* BeH₂ in No. 152: HSE06@PBE calculated E_gap 6.99 eV
* NaAg in No. 227, in the NaIn lattice: MS2 electronic density of states near the Fermi level (within about 0.2 eV) 0.335 states/eV per atom, Fermi-surface average of v_F 8.597 10⁵ m/s
* BiAl₃O₆ in No. 146: HSE06@PBE calculated E_gap 3.89 eV
* ordered CdS₀.₈Se₀.₂ in No. 8: r2SCAN mean bond length between the Cd site and its 4 nearest neighbours 2.570 Å
* ordered Cd₀.₅Zn₀.₅In₂O₄ in No. 216: PBEsol frequency of the lowest Γ-point optical mode (negative values denote imaginary frequencies) 76.75 cm⁻¹, birefringence Δn (n_e − n_o) 0.000
* WSbI in No. 187, pressure: 4.5 GPa: rev-vdW-DF2 electronic density of states near the Fermi level (within about 0.2 eV) 0.863 states/eV per atom
* Sc₂InN₃ in No. 71, under uniaxial strain of -2.4% in the [100] direction: LDA m_e* 0.38 m_e
* ordered RbCl₀.₅Br₀.₅ in No. 123, biaxially strained by -1.5% in the (001) plane: PBE lattice strain perpendicular to the (001) planes 0.446 %
* LaRhSi₃ in No. 107: optB88-vdW V/N 18.4 Å³ per atom
* ordered Mg₀.₇₅Zn₀.₂₅O in No. 221, pressure: 15 GPa: PBE+D4 V/N 9.0 Å³ per atom
* LaScCO in No. 160, in the LaLuCO lattice: PBEsol (remark: doubtful) electronic density of states near the Fermi level (within about 0.2 eV) 0.143 states/eV per atom
* h-BN in No. 194, biaxially strained by -1.5% in the (0001) plane: r2SCAN m_e* 0.54 m_e
* YScIn₂N₄ in No. 69: PBE hole eff. mass (directional harmonic avg.) 0.498 m_e
* rutile TiO₂ in No. 136, biaxially strained by +0.75% in the (001) plane: GFN1-xTB (tight binding) strain energy 0.733 meV per atom, average of the two in-plane principal stresses (tension taken as positive) 1.685 GPa
* BiTeCl in No. 186, under uniaxial strain of -0.75% in the [0001] direction: rVV10 (remark: without LO-TO splitting) top zone-centre optical mode 186 cm⁻¹
* Al₆P₅As in No. 156, biaxially strained by +2% in the (0001) plane: PBEsol frequency of the lowest Γ-point optical mode (negative values denote imaginary frequencies) 56.03 cm⁻¹, mean electronic dielectric constant ε_∞ 8.610
* Hg2ClI in I4mm: LDA formation energy from the elements -0.58 eV atom⁻¹
* ordered AlP₀.₂₅As₀.₅Sb₀.₂₅ in No. 25, biaxially strained by +2% in the (001) plane: PBEsol calculated E_gap 0.67 eV
* FeCo₉ in No. 38, under uniaxial strain of -2% in the [010] direction: PBE a-axis length 4.074 Å, unit-cell parameter b 2.447 Å, lattice parameter c 21.81 Å, volumetric mass density 8.954 g/cm³, mean nearest-neighbour distance 2.447 Å, smallest first-neighbour distance of iron 2.447 Å
* MnGa2Se4 in I-42m, -0.8% biaxial strain in the (001) plane: PBE V/N 25.3 Å³ per atom; vs lab value: unstrained MnGa2Se4 (I-4): volume 24.76 Å³/atom (diffraction)
* Sc2ZnSiO6 in P21/c: LDA (remark: doubtful) hole eff. mass (directional harmonic avg.) 2.328 m_e
* ordered Mg₀.₇₅Cd₀.₂₅F₂ in No. 65, under uniaxial strain of +1.5% in the [100] direction: PET-OMAD-S (machine-learned potential) strain energy 1.271 meV per atom, σ (uniaxial, tension positive) 2.232 GPa
* Pb₃S₂Se in No. 164: PET-OMAD-S (machine-learned potential) (remark: without LO-TO splitting) top zone-centre optical mode 205 cm⁻¹
* rock-salt SnTe in Fm-3m: LDA V/N 30.5 Å³ per atom; vs lab value: volume 31.11 Å³/atom (diffraction)